Crystal & Space group & Method & Result & expt. \\
\hline
Ga5 La4 Pd2 & No. 10 & r²SCAN & Bader partial charge averaged over La sites 1.36 e; Bader partial charge averaged over Pd sites -1.08 e; Bader partial charge averaged over Ga sites -0.66 e & - \\
Mn4 Nb5 W1 & No. 123 & r²SCAN & absorption cross section per unit volume of a small sphere in water from 400 to 700 nm 8.1 μm²/μm³; absorption cross section per unit volume of a small sphere in water from 700 to 1350 nm 2.8 μm²/μm³ & - \\
lanthanum fluoride (LaF$_3$) & No. 185 & r2SCAN shifted to the HSE06 gap & threshold energy for direct absorption of 1 per micrometer 9.93 eV; computed energy difference ΔE (absorption onset minus band gap) 0.15 eV; threshold energy for direct absorption of 10 per micrometer 10.06 eV; α$_{dir}$(589 nm) 0.00 per μm; ideal solar cell efficiency for a 0.5 μm thick absorber with direct absorption only 0.0 % & - \\
Ag2 Ge2 Sr1 & No. 139 & r²SCAN & cell volume per atom 22 Å³ per atom & volume = 21.49 Å³/atom (diffraction) \\